Simulation summary

Compound & Space group & System & experiment & Theory & Remark & Result \\
\hline
YLuTa$_{2}$O$_{8}$ & C2 & - & - & DFT (PBEsol) & - & lowest optical-branch frequency at the BZ center (negative for an imaginary mode) 107.5 cm⁻¹; mean clamped-ion dielectric constant 4.760; zero-frequency electronic refractive index (directional average) 2.182 \\
K$_{2}$HfH$_{6}$ & P-62m & - & - & r2SCAN meta-GGA & - & electron band mass 1.52 m_0 \\
Nb2WMoC4 & Cm & - & - & PET-OMat-S (machine-learned potential) & - & volume 11.1 A^3/atom \\
Zr$_{6}$PtCu & Pm-3 & - & - & MACE-MPA-0 (machine-learned potential) & - & polycrystalline longitudinal elastic wave velocity v$_{l}$ 4.517 km s⁻¹; aggregate shear-wave velocity V$_{S}$ 2.008 km s⁻¹; elastic-constant Debye temperature T$_{D}$ 247.8 K \\
In2At3 & I41/amd & - & - & HSE06 hybrid DFT & doubtful: the k-mesh, or the interpolation on it, may be too coarse & electronic density of states near the Fermi level (within about 0.2 eV) 0.129 states/eV per atom \\
CdZn$_{2}$Se$_{3}$ & Imm2 & - & - & DFT (PBEsol) & - & volume 24.1 A^3/atom \\
Cs$_{4}$Mg$_{2}$Cd$_{2}$AsP$_{3}$ & Fmm2 & - & - & WC & - & theoretical energy band gap 0.79 eV \\
AgLiIn2Se4 & I-4 & - & - & r2SCAN meta-GGA & - & m$_{h}$* (harmonic average over directions) 0.452 m_0 \\
La$_{3}$ScS & Pm-3m & - & - & DFT (PBEsol) & - & ΔE$_{f}$ -0.65 eV atom⁻¹ \\
InGa$_{3}$PAs$_{3}$ & Pmm2 & - & - & r²SCAN+D3(BJ) & - & volume 23.1 A^3/atom \\
rubidium niobate & R3m & at the lattice parameters of KNbO$_{3}$ & - & DFT (PBEsol) & - & lowest optical-branch frequency at the BZ center (negative for an imaginary mode) 166.0 cm⁻¹ \\
AuCu5 & P4/mmm & - & - & DFT (PBEsol) & - & electronic density of states near the Fermi level (within about 0.2 eV) 0.279 states/eV per atom; Drude plasma energy ħω_p averaged over directions 8.078 eV; Drude plasma frequency for light polarized in the basal plane 7.947 eV; c-axis unscreened plasma energy 8.333 eV; ρ$_{0λ}$ averaged over transport directions 7.885 10⁻¹⁶ Ω m²; in-plane ρλ product 7.899 10⁻¹⁶ Ω m² \\
ScTiCu$_{4}$GeAl & P4/mmm & - & - & PBEsol+DMFT & - & largest paramagnetic-state d-shell local moment at long times 0.160 Bohr magnetons; max. d-shell μ$_{inst}$ 1.653 Bohr magnetons; mass enhancement factor 1.105 \\
ScPt$_{2}$Zn & P4/mmm & - & - & DFT (PBEsol) & - & electronic density of states near the Fermi level (within about 0.2 eV) 0.277 states/eV per atom; Fermi velocity averaged over the Fermi surface 7.368 10⁵ m/s; VRH shear modulus G 51.23 GPa; Hill Young's modulus E$_{H}$ 139.8 GPa; elastic constant C$_{11}$ 200.6 GPa; elastic constant C$_{12}$ 178.8 GPa \\
Mg4Mn4Si3Ge & I4mm & +1.5% uniaxial strain along [110] & - & PBEsol+SOC & not the ground state; doubtful: the result may owe much to the strain of another method's geometry & electronic density of states near the Fermi level (within about 0.4 eV) 0.609 states/eV per atom; maximum local spin moment 2.198 Bohr magnetons \\
CaLaNb2O6 & R32 & - & - & WC & doubtful: it includes the strain energy of another functional's geometry & ΔE$_{f}$ -2.89 eV atom⁻¹ \\
Cu$_{2}$VS$_{4}$ & P-42m & biaxial ε$_{∥}$ = +0.8%, (001) plane & - & HSE06+D3(BJ) & - & volume 19.5 A^3/atom \\
hexagonal GaTe & P63/mmc & - & GaTe (C2/m): thermal conductivity = 8 W/(m K) (single crystal, 300 K, laser flash) & r²SCAN+D3(BJ) & doubtful & phonon thermal conductivity along the c-axis at room temperature 1.107 W/(m K) \\
HfV4W & F-43m & - & - & r2SCAN meta-GGA & - & electronic density of states near the Fermi level (within about 0.2 eV) 1.597 states/eV per atom; Drude plasma energy ħω_p averaged over directions 2.609 eV; ρ$_{0λ}$ averaged over transport directions 10.82 10⁻¹⁶ Ω m² \\
SnSi$_{2}$CGe$_{2}$ & I-4m2 & - & - & DFT (PBEsol) & - & ΔE$_{f}$ 0.41 eV atom⁻¹ \\
Ge$_{13}$C & I-4m2 & biaxial ε$_{∥}$ = +2%, (001) plane & - & GFN1-xTB (tight binding) & - & electronic density of states near the Fermi level (within about 0.4 eV) 0.105 states/eV per atom; total energy per atom referenced to zero strain 6.368 meV atom⁻¹; average in-plane stress (tensile positive) 2.185 GPa \\
Cd$_{2}$AsCl & I-42d & - & - & HSE06 hybrid DFT & - & lowest optical-branch frequency at the BZ center (negative for an imaginary mode) 26.10 cm⁻¹ \\
WTi$_{2}$S$_{2}$Se$_{4}$ & Cm & - & - & HSE06+D3(BJ) & - & electronic density of states near the Fermi level (within about 0.2 eV) 0.172 states/eV per atom \\
Mo2Ag2Cu & I4mm & - & - & HSE06 hybrid DFT & - & theoretical energy band gap 0.00 eV \\